Simulation summary

We ran LDA on Si and found that its calculated smallest direct gap is 2.536 eV. When it is measured, the smallest direct gap is 3.4 eV (diamond, approximate).
When M'-LuTaO4 is calculated with PBEsol, the energy of formation is -3.40 eV/atom.
When an isolated sheet of AlSe (uniaxial Δa/a_0 = +1.5% at fixed transverse dimensions, with a the shortest lattice vector) is calculated with PBEsol+D3(BJ), the mean electron mass is 0.32 m_e.
We ran PBE on cubic SrHfO3 [Pm-3m] and found that its energy of formation is -3.29 eV/atom. In experiments on SrHfO3 (Pnma), the formation enthalpy is -1784 kJ/mol, or -3.697 eV/atom (298 K, Kubaschewski's thermochemical tables).